First-principles data

Crystal	Space group	System	measured	Theory	Remark	Atomic volume [Å^3/atom]
tetragonal Al1 C1 Mn2 Sc1	No. 123	AFM, alternating (001) planes	-	DFT (LDA)	-	12
tetragonal P1 Ta1	No. 109	-	-	DFT (PBEsol)	-	15
monoclinic O6 V2 Zn1	No. 5	-	volume 11.07 Å³/atom (diffraction)	DFT (PBE)	-	14
orthorhombic Bi1 Mn1 Pd2	No. 51	-	-	DFT (PBE)	-	18
Ga4SbAs3	P-43m	+1.5% uniaxial strain along [110]	-	GFN1-xTB (tight binding)	-	25
hexagonal Br1 N2 Sc1 V2	No. 187	+4.5% axial strain in the [1-100] direction	-	DFT (PBEsol)	-	13
Mg4As2BrCl	P2/m	-	-	DFT (PBE)	doubtful: the cell's symmetry or starting geometry may have kept it from a lower structure	23
hcp Co	P63/mmc	-	volume 11.07 Å³/atom (diffraction)	optB88-vdW	-	11
cristobalite-type GeO2	No. 92	-1.2% equibiaxial strain in (001)	unstrained GeO2 (P42/mnm): volume 9.23 Å³/atom (diffraction)	PET-OMat-S (machine-learned potential)	-	15
monoclinic Nb3 O8 W1	No. 10	at 10 GPa	-	MACE-MPA-0 (machine-learned potential)	doubtful: it relaxed to a cell whose proportions differ from the given one's by over 8%	12
orthorhombic K1 O6 Sc1 Ti2	No. 38	-	-	DFT (r2SCAN)	-	12
orthorhombic Hg2 Mn1 Pb2	No. 69	-	-	vdW-DF-C09	-	25
monoclinic ZnWO4	-	-1.5% axial strain in the [100] direction	unstrained ZnWO4 (P2/c): volume 11.07 Å³/atom (293 K, diffraction)	DFT (LDA)	-	11
orthorhombic ordered FeSn0.25Ge1.75	No. 38	-2% equibiaxial strain in (100)	-	DFT (PBEsol)	-	14
tetragonal Fe1 Ga2 Se4	No. 121	-	-	DFT (PBE)	-	25
matlockite-type BaFCl	P4/nmm	-	volume 23.25 Å³/atom (diffraction)	DFT (PBE)	-	24